crystal  space group  functional  elastic constant C33 [GPa]  elastic constant C44 [GPa]  elastic constant C66 [GPa]  experiment
PbHfO$_{3}$  #55  GGA-PBEsol  256  71.9  84.1  -
β-GaS  -  r²SCAN  16.1  5.2  44.0  C33 = 38 GPa (Brillouin scattering by Polian et al.), C44 = 13.3 GPa (β, neutron scattering), C66 = 44.3 GPa (Brillouin scattering by Polian et al.)
Re$_{2}$C  #194  r²SCAN0  1104  302  291  -
tetragonal WSi$_{2}$  -  AM05  578  218  220  C33 = 552.3 GPa, C44 = 211.6 GPa, C66 = 217.5 GPa
A15 V$_{3}$Si  #223  revPBE+D3  290  83.3  83.3  C44 = 77.1 GPa (single crystal, 77 K, ultrasonic)
ZrNiSn half-Heusler  -  revPBE+D3  261  73.9  73.9  -
body-centered orthorhombic BeH$_{2}$  -  optB86b-vdW  91.3  32.9  24.3  -
chalcopyrite AgGaSe$_{2}$  -  r²SCAN+D4  68.1  17.7  27.0  C33 = 70.7 GPa (inelastic neutron scattering), C44 = 21.2 GPa (inelastic neutron scattering), C66 = 24.7 GPa (inelastic neutron scattering)
rock-salt RbI  Fm-3m  GGA-PBE  21.8  3.0  3.0  C44 = 2.9 GPa (rock-salt, single crystal, 300 K)
L12 Zr$_{3}$Al  -  r²SCAN+D3  158  82.8  82.8  -
rock-salt YS  -  r²SCAN+D3  256  26.8  26.8  C44 = 30 GPa
Cr$_{2}$GeC MAX phase  -  LAK  236  91.5  88.4  -